Computed values

Q: What does WC give for TaTiSi4 [F222]?
A: The density of states within about 0.2 eV of the Fermi energy is 0.263 states/eV per atom.

Q: What does PBEsol give for the (100) face of NiCoSi4 [P4/nmm] (d_slab = 5.6 Å)?
A: The density of states within about 0.2 eV of the Fermi energy is 0.483 states/eV per atom.

Task: estimate the LDA result for a sheet of 1T-PtSe2 [P-3m1] (3 layers) (remark: doubtful).
Answer: density of states within about 0.2 eV of the Fermi energy 0.175 states/eV per atom

Task: estimate the r²SCAN result for the (100) face of gallium(III) antimonide [I-4m2] (d_slab = 13.6 Å).
Answer: density of states within about 0.2 eV of the Fermi energy 0.396 states/eV per atom

Task: estimate the r²SCAN result for Fe2B [I4/mcm].
Answer: density of states within about 0.2 eV of the Fermi energy 0.484 states/eV per atom, spin polarization near the Fermi level -36.16 % and largest atomic spin magnetic moment 2.325 Bohr magnetons
Experimentally, it has an ordered moment of 1.9 μB (tetragonal CuAl2-type, for Fe).

Task: estimate the vdW-DF-cx result for LaLiSb2 [P4/nmm] (remark: doubtful).
Answer: density of states within about 0.2 eV of the Fermi energy 0.241 states/eV per atom

Q: What does PBE give for the (11-20) face of tungsten mononitride [P63mc] (d_slab = 8.7 Å)?
A: The density of states within about 0.2 eV of the Fermi energy is 0.573 states/eV per atom.

Task: estimate the PBEsol result for the (010) surface of MoFe [Cmme] (4.2 Å film).
Answer: density of states within about 0.2 eV of the Fermi energy 1.098 states/eV per atom, spin polarization near the Fermi level -27.66 % and largest atomic spin magnetic moment 2.386 Bohr magnetons

Task: estimate the LDA result for a free-standing 2D crystal of α-titanous chloride (2 ML).
Answer: density of states within about 0.2 eV of the Fermi energy 0.808 states/eV per atom, spin polarization near the Fermi level 98.96 % and largest atomic spin magnetic moment 0.737 Bohr magnetons

Q: What does PBEsol give for the (11-20) face of Ge3C [P3m1] (d_slab = 9.0 Å)?
A: The density of states within about 0.2 eV of the Fermi energy is 0.236 states/eV per atom.

Task: estimate the LDA (VWN) result for a free-standing 2D crystal of MoTaS4 [Pmmn] (2 ML).
Answer: density of states within about 0.2 eV of the Fermi energy 0.452 states/eV per atom

Q: What does PBEsol give for the (010) face of titanium monosilicide [Cmmm] (d_slab = 4.1 Å)?
A: The density of states within about 0.2 eV of the Fermi energy is 0.565 states/eV per atom.

Task: estimate the r2SCAN+D3(BJ)-ATM result for a free-standing 2D crystal of SnNbS4 [P2/m] (1 ML).
Answer: density of states within about 0.2 eV of the Fermi energy 0.447 states/eV per atom

Q: What does PBEsol give for the (100) face of W3Ti [C2/m] (d_slab = 13.4 Å)?
A: The density of states within about 0.2 eV of the Fermi energy is 0.868 states/eV per atom.

Task: estimate the PBEsol result for a film, in (10-10) orientation, of niobium hemicarbide (roughly 8 angstroms thick).
Answer: density of states within about 0.2 eV of the Fermi energy 0.878 states/eV per atom

Q: What does PBEsol give for NiCoRu2 [Pmmm]?
A: The density of states within about 0.2 eV of the Fermi energy is 1.249 states/eV per atom, the average Fermi velocity is 3.588 10⁵ m/s, the spin polarization near the Fermi level is -5.36 %, the shear modulus (VRH average) is 151.5 GPa, the modulus of elasticity (Hill average) is 387.5 GPa and the largest atomic spin magnetic moment is 0.898 Bohr magnetons.